{"formula": "Al5PAs3Sb", "sg": "R3m", "xc": "PBE0", "computed largest spacing between adjacent energy levels near the Fermi level [eV]": 1.677, "computed energy gap between occupied and unoccupied states [eV]": 1.677}
{"formula": "WMoTe4", "sg": "P-6m2", "case": "neutral Mo-on-W antisite, under -1.5% of biaxial strain in the (0001) plane, 24-atom cell", "xc": "PBE", "computed largest spacing between adjacent energy levels near the Fermi level [eV]": 0.703, "computed energy gap between occupied and unoccupied states [eV]": 0.703}
{"formula": "ordered PbS0.5Se0.5", "sg": "R-3m", "case": "neutral vacant S site, in-plane biaxial strain of +1.5%, (0001) orientation (pseudocubic {111}), 28-atom simulation cell", "xc": "HSE06@PBE", "computed largest spacing between adjacent energy levels near the Fermi level [eV]": 0.481, "computed energy gap between occupied and unoccupied states [eV]": 0.481, "experiment": "undoped PbS0.5Se0.5 (alloy, Fm-3m): band gap = 0.33 eV (300 K)"}
{"formula": "tetragonal LiBO2", "xc": "PBEsol+D3", "computed largest spacing between adjacent energy levels near the Fermi level [eV]": 7.173, "computed energy gap between occupied and unoccupied states [eV]": 7.173, "experiment": "LiBO2 (P21/c): optical gap = 7.56 eV (vacuum-UV transmission cutoff)"}
{"formula": "Cd3HgZn2S6", "sg": "Cm", "xc": "r2SCAN", "computed largest spacing between adjacent energy levels near the Fermi level [eV]": 1.351, "computed energy gap between occupied and unoccupied states [eV]": 1.351}
{"formula": "ScSbTe3", "case": "sheet", "xc": "LDA", "computed largest spacing between adjacent energy levels near the Fermi level [eV]": 0.367, "computed energy gap between occupied and unoccupied states [eV]": 0.367}
{"formula": "WMoS2Te2", "sg": "P-6m2", "case": "I-on-Te substitution, I doping level: 12.5%", "xc": "LDA", "computed largest spacing between adjacent energy levels near the Fermi level [eV]": 0.259, "computed energy gap between occupied and unoccupied states [eV]": 0.000}
{"formula": "MgSn3Zn2O6", "sg": "Pm", "xc": "PBE+D3(BJ)", "computed largest spacing between adjacent energy levels near the Fermi level [eV]": 1.466, "computed energy gap between occupied and unoccupied states [eV]": 1.466}